First-principles data

ilmenite nickel(II) titanate (No. 148) by HSE03 (remark: not the ground state) → maximum local spin moment 1.699 μB; vs lab value: ordered moment 2.25 μB (ilmenite, for Ni)
MoSiC2 (P63mc), neutral C interstitial, 32-atom cell, from the pure elements by PBE → formation enthalpy 2.04 eV
intermetallic Al3Ag (No. 221) by PBE → V/N 16.9 Å^3/atom
Sb2AsClBr2 (No. 31), freestanding sheet, 2-layer by PBEsol+D3(BJ) (remark: doubtful: the cells may differ in a second way, such as a distortion that only some of them made, so their differences needn't come from the stated change) → calculated VBM–CBM gap 0.95 eV
gallium antimonide (GaSb), mercury-for-gallium substitution, 1 out of 16 by r2SCAN → energy of substitution 0.86 eV
Ti7CN6 (R-3m) by LDA → electronic density of states near the Fermi level (within about 0.4 eV) 0.376 states/eV per atom
Nb2AsP (Imm2), (010) surface, 6.8 Å film by SevenNet-l3i5 (machine-learned potential) → specific surface energy 2.18 J m⁻²
tantala (Ta2O5) (No. 65) by PBE → V/N 14.1 Å^3/atom; vs lab value: Ta2O5 (Pmmm): volume 12.73 Å³/atom (diffraction)
HfZrWN3 (hafnium zirconium tungsten nitride) (No. 44), (010) facet, 6.7 Å thick film by PBE → mean NN distance 2.175 angstrom, slab thickness d between the centres of the outermost atoms 4.780 angstrom, minimum nearest-neighbour distance 2.112 angstrom
Fe3CoPt5Ni3 (P2/m) by MACE-MPA-0 (machine-learned potential) → E_f -0.19 eV/atom
ordered InAs0.4Sb0.6(11-20) slab (No. 160), 9.0 Å thick film by HSE06 → electron affinity χ 3.74 eV
intermetallic PdAu2(001) slab (No. 139), 12.1 Å thick film by r2SCAN → specific surface energy 1.15 J m⁻²
intermetallic CrW3 (No. 225) by PET-OMat-S (machine-learned potential) → vt (polycrystal) 2.733 km s⁻¹, Debye temperature from elastic wave velocities 367.7 K
Al6PAs5 (No. 156), neutral missing arsenic atom (site 4 of 5), 48 atoms per supercell by PW91 (remark: doubtful: the moment doesn't fit the electron count, so bands are partly filled on this k-mesh) → M_tot per cell 0.778 μB, maximum local spin moment 0.189 μB
alpha-calcium fluoride by HSE06@PBE → calculated minimum vertical band gap 10.15 eV; vs lab value: smallest direct gap 12.1 eV (far-UV reflectance)
Hf3Si3N8 (No. 146), neutral missing nitrogen atom (next to 2 Si), 28-atom supercell, elemental reference states by PBEsol (remark: doubtful: it includes the strain energy of another functional's geometry) → formation enthalpy 4.29 eV
CsRbCl2 (P4/mmm) by r2SCAN (remark: doubtful) → hole conductivity effective mass (directional harmonic mean) 1.561 m₀
β-Ge3N4 (P63/m), neutral N vacancy (site 2 of 2), 28-atom cell, N-rich by PBE → formation enthalpy 2.42 eV
L11 NiCu(11-20) slab, 7.4 Å thick film by r2SCAN → net magnetic moment μ 0.24 μ_B/atom
MoSeTe (No. 8), freestanding sheet, 2-layer by r2SCAN+rVV10 (remark: doubtful: it includes the strain energy of another functional's geometry) → cleavage energy 0.32 J m⁻²
ordered Cd0.25Zn0.75O (No. 8) by SevenNet-0 (machine-learned potential) → bulk modulus B 122 GPa
YPd2Sb2 (yttrium palladium antimonide) (No. 129) by PET-MAD-S 1.6 (machine-learned potential) → V/N 22.1 Å^3/atom
ordered Rb0.5Na0.5F(110) slab (No. 123), 10.6 Å thick film by LDA → electron affinity χ 1.16 eV
NbMoSe4 (niobium molybdenum selenide) (No. 187), neutral antisite molybdenum on the selenium sublattice (next to 3 Mo), 24 atoms per supercell by rev-vdW-DF2 → electronic density of states near the Fermi level (within about 0.4 eV) 0.571 states/eV per atom
Ga3ScAl2N6 (gallium scandium aluminum nitride) (No. 157) by PBEsol → V/N 11.5 Å^3/atom
bismuth oxyselenide (Bi2O2Se) (No. 139) by PBEsol → unit-cell parameter a 3.871 angstrom, c-axis lattice parameter 12.13 angstrom, ρ_calc 9.660 g/cm3, mean NN distance 2.502 angstrom, minimum nearest-neighbour distance 2.313 angstrom; vs lab value: a = 3.88, c = 12.16 Å (tetragonal layered)
HfGeSi4N8 (No. 6) by LAK → hole conductivity effective mass (directional harmonic mean) 1.345 m₀
ordered Ge0.7Sn0.3 (No. 44) by PW91 (remark: doubtful: it includes the strain energy of another functional's geometry) → E_f 0.05 eV/atom
cotunnite-type CaH2 (Pnma), (100) surface, 11.8 Å film by r2SCAN+D4 → calculated minimum vertical band gap 3.937 eV
B2 AlPd, scandium-for-aluminum substitution, 1 out of 16 by PBEsol → electronic density of states near the Fermi level (within about 0.4 eV) 0.330 states/eV per atom
ordered Ta0.5Nb0.5Al3(010) slab (No. 12), 9.6 Å thick film by PBE → mean NN distance 2.709 angstrom, slab thickness d between the centres of the outermost atoms 7.758 angstrom, minimum nearest-neighbour distance 2.662 angstrom
tetragonal silver thiogallate by r2SCAN → V/N 21.5 Å^3/atom; vs lab value: volume 21.15 Å³/atom (diffraction)